Formula	Symmetry	System	expt.	Theory	Remark	Volume [Å³ per atom]
Cu4SnBi10	R3m	-	-	PBE	doubtful: the cell's symmetry or starting geometry may have kept it from a lower structure	38.1
ScTe (scandium monotelluride)	P63/mmc	+3% uniaxial strain along [0001]	unstrained ScTe (P63/mmc): volume 24.71 Å³/atom (293 K, diffraction)	AM05	-	24.8
In4Te2SeS	P3m1	-	-	SevenNet-l3i5+D3(BJ) (machine-learned potential)	-	31.9
Ta2W3CN4	Amm2	+1% uniaxial strain along [001]	-	PET-MAD-S 1.6 (machine-learned potential)	-	10.5